First-principles data

compound  symmetry  case  functional  remark  result  observed
lanarkite (Pb2SO5)  -  -  r²SCAN  -  lattice parameter along the a axis 13.78 Å; unit cell dimension b 5.700 Å; c-axis lattice parameter 7.072 Å; ρ 6.971 g/cm^3; mean distance to the closest neighbouring atom 1.789 Å; lattice angle β of the conventional cell 115.4 degrees  a = 13.746, b = 5.696, c = 7.066 Å (on the paper's own axes), density 6.92 g/cm³ (298 K)
InCu7O4  C2/m  -  LDA+U  doubtful  reciprocal of the direction-averaged inverse hole effective mass 1.445 m_0  -
Bi2Te2Se  -  sheet, +0.75% biaxial strain in its plane  HSE06@PBE  -  CBM depth below vacuum 4.4 eV  -
NbTiO4  Pc  -  MACE-MPA-0 (machine-learned potential)  -  formation energy -2.8 eV atom⁻¹  -
Mn3Fe2Ni5  P4/mmm  -  WC  -  magnetization M 2.0 μB per atom  -
NbSiC2  P3m1  -1% strain applied along the [11-20] axis  PET-OMAD-S (machine-learned potential)  -  V/N 12 Å3/atom  -
Ag2CdTl  Pmm2  -1% strain applied along the [100] axis  PBE  -  largest Cd–ligand distance in the first coordination shell 3.328 Å; mean ε_trans 0.293 %  -
Ag3In3SnSb  Pm  -  LAK  doubtful: it includes the strain energy of another functional's geometry  formation energy 0.1 eV atom⁻¹  -
Pd2Ag  Cmcm  at a pressure of 8 GPa  PBEsol  -  V/N 15 Å3/atom  -
Zr2Ti2CoPt  C2/m  +2% biaxial strain in the (100) plane  PBE  -  electronic DOS in a window of about ±0.2 eV centered on the Fermi energy 0.912 states/eV per atom  -
Hf4PtZn  C2/m  -  r²SCAN  -  ⟨dNN⟩ (Zn site, 12-fold coordination) 3.000 Å  -
CsCl-type AlRu  -  -  PBE  -  V/N 14 Å3/atom  volume 13.39 Å³/atom (diffraction)
ordered Sn0.25Ge0.75Se  C2/m  +1% (001) biaxial strain  r²SCAN  -  E_strain 1.394 meV/atom; average of the two in-plane principal stresses (tension taken as positive) 1.025 GPa  -
Mg4SSe2Te  P3m1  -  PET-OMAD-S (machine-learned potential)  -  Voigt–Reuss–Hill shear modulus 11.35 GPa; Hill-averaged Young's modulus 31.40 GPa; single-crystal elastic constant C11 64.54 GPa; single-crystal elastic constant C12 40.26 GPa; single-crystal elastic constant C13 32.22 GPa; single-crystal elastic constant C33 65.73 GPa  -
SiGeN2O  P21  -1% (100) biaxial strain  PBEsol  doubtful  reciprocal of the direction-averaged inverse hole effective mass 1.796 m_0  -
In4Se3S  P3m1  -  MACE-MPA-0+D3(BJ) (machine-learned potential)  -  Voigt–Reuss–Hill shear modulus 16.11 GPa; Hill-averaged Young's modulus 40.77 GPa; single-crystal elastic constant C11 70.04 GPa; single-crystal elastic constant C12 26.55 GPa; single-crystal elastic constant C13 10.31 GPa; single-crystal elastic constant C33 41.28 GPa  -
Na2PtI6  Fm-3m  -  r²SCAN  -  electron band mass 0.31 m_0  -
PdNiGe2  P21/m  -2.25% strain applied along the [010] axis  PET-OMat-S (machine-learned potential)  -  V/N 15 Å3/atom  -
Ta2O5  Cmmm  -  PBE  -  V/N 14 Å3/atom  Ta2O5 (Pmmm): volume 12.73 Å³/atom (diffraction)
SnGeSi2O8  C2  -  r²SCAN  -  calculated minimum direct band gap 4.151 eV  -
ordered W0.5Mo0.5Al5  P312  uniaxially strained by +1.5% along [1-100], zero transverse strain  optB88-vdW  -  electronic DOS in a window of about ±0.4 eV centered on the Fermi energy 0.184 states/eV per atom  -
AgMnO2  R-3m  -  PBEsol  -  electronic DOS in a window of about ±0.2 eV centered on the Fermi energy 0.501 states/eV per atom; Fermi-surface average of vF 2.675 10⁵ m/s; spin polarization ratio near the Fermi energy -56.49 %; largest local spin magnetic moment μ_spin 2.255 μB  -
MnS  Fm-3m  -  LDA (VWN)  not the ground state  electronic DOS in a window of about ±0.2 eV centered on the Fermi energy 0.693 states/eV per atom; Fermi-surface average of vF 5.490 10⁵ m/s; spin polarization ratio near the Fermi energy -24.98 %; largest local spin magnetic moment μ_spin 3.771 μB  ordered moment 4.54 μB (powder, for Mn, 4.2 K, neutron diffraction)
Li2TaOsO6  R3  -  LDA  doubtful: it includes the strain energy of another functional's geometry  formation energy -2.3 eV atom⁻¹  -
ordered Li9Sn2.5Si1.5  P3m1  -  r²SCAN  -  electronic DOS in a window of about ±0.4 eV centered on the Fermi energy 0.208 states/eV per atom  -
SrHfO3  I4/mcm  using the SrTiO3 cell parameters  HSE06  -  calculated Eg 6.1 eV  unstrained SrHfO3 (cubic perovskite, Pm-3m): band gap 6.1 eV
MnCoAgGe  F-43m  -  SCAN  -  magnetization M 1.5 μB per atom  -
KLuS2  R-3m  -  LDA  -  V/N 23 Å3/atom  volume 24.61 Å³/atom (301 K, diffraction)
MnFePt4Al2  R-3m  -  PBEsol  -  formation energy -0.6 eV atom⁻¹  -
ordered Zr0.25Ti0.75O2  Cmmm  -0.8% (010) biaxial strain  PET-OMat-S (machine-learned potential)  -  V/N 11 Å3/atom  -
Sn3GeSi2N8  Pm  +2% (001) biaxial strain  PBE  -  calculated minimum direct band gap 0.979 eV  -
ordered Li3P0.5As0.5  P-6m2  +1.5% (10-10) biaxial strain  GW (G0W0 from PBE)  -  calculated Eg 1.3 eV  -